Calculated properties

In3Ga4P6As (No. 44), S_P defect (site 3 of 6), 1-in-12 replacement by DFT-r2SCAN → cell parameter a 4.023 Å, b 4.045 Å, c lattice constant 39.61 Å, ⟨dNN⟩ (dopant site, 4-fold coordination) 2.461 Å, atomic volume change ΔΩ/Ω0 0.704 %
Ga7P6Sb (No. 160), V_P⁰ defect (site 6 of 6), 42-atom simulation cell, with respect to the elemental phases by r2SCAN+D3(BJ) → formation energy E_f 3.63 eV
wolframite-type GaTaO4 by optB86b-vdW → computed largest Eg near the Fermi energy 3.572 eV, computed energy separation between the highest filled and lowest empty states 3.572 eV [expt.: band gap = 4.61 eV (powder, diffuse reflectance)]
TaVN (No. 156), (11-20)-oriented surface, slab thickness = 4.5 Å by PBEsol+DMFT → highest long-lived on-site d-electron moment in the paramagnetic (PM) phase 0.172 Bohr magnetons, largest instantaneous d-shell moment m_inst 1.804 Bohr magnetons, quasiparticle mass enhancement factor m*/mb 1.143